Crystal, Symmetry, System, Theory, Remark, Result, measured
MnFe2Ni, #166, -, HSE06 hybrid DFT, -, magnetic moment 2.7 μB/atom, -
Mg2Ga2O5, R3m, -, r2SCAN meta-GGA, without LO-TO splitting, highest zone-center phonon 699 cm-1, -
MgRh5, #189, "(0001) biaxial strain, ε∥ = +2%, ε⊥ = 0", r2SCAN meta-GGA, -, calculated band gap 0.0 eV, -
rubidium hexafluorobromate (RbBrF6), #166, under biaxial strain of +3% in the (10-10) plane, WC, without LO-TO splitting, highest zone-center phonon 533 cm-1, "unstrained RbBrF6 (R-3): highest zone-centre phonon 564 cm⁻¹ (powder, Raman spectroscopy at room temperature)"
ordered Sr0.5Ba0.5S0.5Se0.5, #160, -, HSE06+BSE, -, refractive index at 589 nm with excitons 2.482, -
hcp Ag, P63/mmc, -, DFT-LDA, -, volume 16 Å³/atom, volume 17.81 Å³/atom (diffraction)
Ta4CN, #119, -, SevenNet-l3i5 (machine-learned potential), -, shear modulus (Hill average) 77.00 GPa; Young's modulus (Hill average) 207.8 GPa; elastic constant C11 385.1 GPa; elastic constant C12 153.4 GPa; elastic constant C13 166.7 GPa; elastic constant C33 325.6 GPa, -
Hf4N, #221, -0.75% strain applied along the [001] axis, revTPSS, -, "density of states within about 0.2 eV of the Fermi level 0.859 states/eV per atom; energy relative to the unstrained cell 0.606 meV/atom; uniaxial stress, positive in tension -1.448 GPa", -
Li3MgLa2Pd4, #21, -, DFT (PBEsol), -, transverse speed of sound in a polycrystal 1.747 km/s; elastic Debye temperature 217.4 K, -
ordered Mg0.5Cd0.5SnP2, #82, -, r2SCAN meta-GGA, -, elastic constant C13 51.75 GPa; elastic constant C33 88.33 GPa; elastic constant C44 42.26 GPa; Poisson's ratio (Hill average) 0.294; longitudinal speed of sound in a polycrystal 5.066 km/s; transverse speed of sound in a polycrystal 2.736 km/s, -
CsNaOsO4, #82, -, r2SCAN meta-GGA, -, lowest optical phonon at the zone centre (negative if imaginary) 71.21 cm⁻¹; mean electronic relative permittivity 2.449; long-wavelength refractive index (mean over directions) 1.565, -
palladium dioxide (PdO2), #164, -, PET-MAD-S 1.6+D3(BJ) (machine-learned potential), without LO-TO splitting, highest zone-center phonon 558 cm-1, -
PdGaSn, #216, -, HSE06 hybrid DFT, -, formation energy -0.5 eV/atom, -
BeHgCdS3, #44, -, SevenNet-0 (machine-learned potential), -, formation energy -0.5 eV/atom, -
Rb2AuCl, P4/mmm, -, r2SCAN meta-GGA, -, lowest optical phonon at the zone centre (negative if imaginary) 53.23 cm⁻¹, -
Ba2TlVO6, #225, -, r2SCAN meta-GGA, doubtful: two programs disagree under PBEsol, lowest optical phonon at the zone centre (negative if imaginary) 27.84 cm⁻¹, -